Calculated properties

Within r2SCAN+rVV10, Gd₂MoO₆ (C2/c) is found to have a formation energy of -3.20 eV/atom.
Cd₄MgSe₅ (I4̄) was studied in r2SCAN+rVV10, where its formation energy equals -0.87 eV/atom.
Ge₂LaNi₃ (Imma) was studied in r2SCAN, where its formation energy equals -0.47 eV/atom.
Ir₆Tm₅Zr (Cmmm) was studied in r2SCAN, where its formation energy equals -1.03 eV/atom.
Within r2SCAN+D4, Sb4Te3 (R-3m) is found to have a formation energy of -0.08 eV/atom.
Within r2SCANh, TlCu7Ge8O8N8 (Cm) is found to have a formation energy of -0.62 eV/atom.
Within r2SCAN, Cu₂MgS₄Sn (I4̄2m) is found to have a formation energy of -0.73 eV/atom.
Within r2SCAN, Sc7Cu2Te2 (Imm2) is found to have a formation energy of -0.59 eV/atom.
Within r2SCAN+rVV10, GaPSZn (Cc) (no spin) is found to have a formation energy of -0.67 eV/atom.
Within r2SCAN+rVV10, BaNd2Sc2O7 (P42/mnm) is found to have a formation energy of -3.73 eV/atom.
4H-SnS2 (P63mc) was studied in r2SCAN, where its formation energy equals -0.49 eV/atom. In experiments on SnS2 (P-3m1), the formation enthalpy is -153 kJ/mol.
Within r2SCAN, Cd2ZnSe2S (Cmc21) is found to have a formation energy of -0.81 eV/atom.
Within r2SCAN, Ag₄₀Au₁₅Hg (P1) is found to have a formation energy of -0.05 eV/atom.
FePd6Bi (Fm-3m) was studied in r2SCAN, where its formation energy equals -0.16 eV/atom.
Within r2SCAN+rVV10, BaGa₂Se₄ (Fddd) is found to have a formation energy of -1.27 eV/atom.
N₈Zr₇ (P1̄) was studied in OFR2, where its formation energy equals -1.88 eV/atom.
Within r2SCAN, phenacite-type Li₂MoO₄ is found to have a formation energy of -2.32 eV/atom. Experimentally, it has a formation enthalpy of -363.36 kcal/mol (298 K).
Within r2SCAN+rVV10, Ag₃KTe₄Ti (P4̄3m) is found to have a formation energy of -0.50 eV/atom.
AlO₆₄Si₃₁ (C2) was studied in r2SCAN, where its formation energy equals -2.98 eV/atom.
neodymium orthoferrite (FeNdO₃) was studied in r2SCAN+U+rVV10, where its formation energy equals -2.82 eV/atom. When it is measured, the formation enthalpy is -1358 kJ/mol (298.15 K, solid-state electrochemical cells and DSC).
Within r2SCAN+rVV10, B8 BaO is found to have a formation energy of -2.82 eV/atom. As measured, BaO (rock-salt, Fm-3m) has a formation enthalpy of -133.4 kcal/mol, or -2.892 eV/atom (298 K).
Within r2SCAN, Sr3(BO3)2 (Pnnm) is found to have a formation energy of -3.04 eV/atom.
CaI₁₂Mn₅ (C2/m) was studied in r2SCAN+U+rVV10, where its formation energy equals -1.01 eV/atom.
Pd2Se3 (Pmmn) was studied in vdW-DF3-opt2, where its formation energy equals -0.25 eV/atom.
Within r2SCAN, Mn4FeGa (Cm) is found to have a formation energy of -0.08 eV/atom.
Within r2SCAN, Bi₂Li₆O₇ (P2₁/c) is found to have a formation energy of -1.69 eV/atom.
Ba₄Mn₃O₁₀ (Cmce) was studied in r2SCAN, where its formation energy equals -2.67 eV/atom.
MgPdTe (F-43m) was studied in r2SCAN, where its formation energy equals -0.74 eV/atom.
InOPr₃ (Pm3̄m) was studied in r2SCAN, where its formation energy equals -1.55 eV/atom.
Within r2SCAN, Mn₅Sn₇ (I4mm) is found to have a formation energy of 0.04 eV/atom.
BrHoS (Pmmn) was studied in optB86b-vdW, where its formation energy equals -2.07 eV/atom.
Within r2SCAN, AgCu₂Sn (P6₃/mmc) is found to have a formation energy of 0.07 eV/atom.